DFT results

Within evGW0@r²SCAN, Ag1 Al1 Cd2 Se4 (I-4, No. 82) (external pressure of 2 GPa) is found to have a calculated Eg of 2.0 eV. wurtzite-derived Mg2PN3 was studied in DD-r²SCANH, where its calculated Eg equals 6.1 eV. In experiments on it, the band gap is 5.0 eV (powder, diffuse reflectance). Al1 As4 In4 Sb1 (R3m, No. 160) (sheared by +1.5% between the [1-100] and [11-20] axes) was studied in evGW0@r²SCAN (remark: doubtful: the result may have an error that comes from the set-up or the analysis), where its calculated Eg equals 0.5 eV. Within HSE06+D3(BJ), ordered Zr0.5Ti0.5S2 (P2/m, No. 10) is found to have a calculated Eg of 0.7 eV. Al6 Sc1 Y1 (P-6m2, No. 187) was studied in DFT-HSE06, where its calculated Eg equals 0.0 eV. ordered Mg0.5Cd0.5S (P3m1, No. 156) was studied in DFT-HSE06, where its calculated Eg equals 2.9 eV. CdPb2HgSTe3 (Pm) was studied in DD-r²SCANH+SOC, where its calculated Eg equals 1.3 eV. Within TPSS, Se1 Sr3 Te2 (Immm, No. 71) is found to have a calculated Eg of 1.8 eV. Within vdW-DF2, MgZn3O4 (P-4m2) is found to have a calculated Eg of 1.2 eV. Measurements on MgZn3O4 (alloy, P63mc) find a band gap of 3.83 eV (film, optical absorption). B2 P1 Sb1 (R3m, No. 160) (biaxially strained by +4.5% in the (0001) plane, cell otherwise fixed) was studied in AK13, where its calculated Eg equals 1.0 eV. Cd4SnTe5 (I4/mmm) was studied in TM, where its calculated Eg equals 0.0 eV. Within DFT-HSE06, F6 In2 Th1 (P-62m, No. 189) is found to have a calculated Eg of 3.0 eV. zinc-blende GaSb (F-43m) (+2.4% biaxial strain in the (111) plane, other dimensions held) was studied in sX-LDA (remark: doubtful: the gap is so narrow that the bands may be crossed or inverted), where its calculated Eg equals 0.1 eV. In experiments on unstrained GaSb (zincblende, F-43m), the band gap is 0.81 eV (4 K). Ge1 Si1 Sn1 (P3m1, No. 156) (biaxially strained by +2% in the (0001) plane, cell otherwise fixed) was studied in TASK (remark: doubtful: so small a gap may close between the k-points), where its calculated Eg equals 0.1 eV. Within DFT-HSE06, TiRu2AgAl2 (Cmmm) (on the lattice of TiRu2RhAl2) is found to have a calculated Eg of 0.0 eV. Within DD-r²SCANH, Cs1 F6 Na1 Se1 (P312, No. 149) is found to have a calculated Eg of 8.6 eV. Ba2PbSnSe3S (Pm) (+2% uniaxial strain along [001], other dimensions held) was studied in DD-r²SCANH, where its calculated Eg equals 2.2 eV. Cd1 Ga4 O8 Zn1 (C2/m, No. 12) (sheared by +2.4% between the [001] and [010] axes) was studied in GW (G0W0 from PBEsol), where its calculated Eg equals 2.5 eV. Within sX-LDA, As1 Cs1 Ge1 (P3m1, No. 156) is found to have a calculated Eg of 0.4 eV. As2 Cr3 O2 Sr2 (I-4m2, No. 119) (biaxially strained by -3% in the (001) plane, cell otherwise fixed) was studied in DFT-PBEsol, where its calculated Eg equals 0.0 eV. Within DFT-HSE06, Cl1 F2 Rb1 (R-3m, No. 166) (with the lattice vectors of KClF2) is found to have a calculated Eg of 5.3 eV. antifluorite Mg2C (-1.5% isotropic strain within the (001) plane) was studied in DFT-HSE06, where its calculated Eg equals 1.4 eV. Within HSE06+D3(BJ), cinnabar (HgS) (P3_221, No. 154) (uniaxially strained by -0.75% along [0001]) is found to have a calculated Eg of 2.3 eV. As measured, unstrained HgS (P3121) has a band gap of 2.1 eV (red form). Within DFT-PBEsol, N1 Ni1 Si2 Sr1 Zn1 (F222, No. 22) is found to have a calculated Eg of 0.0 eV.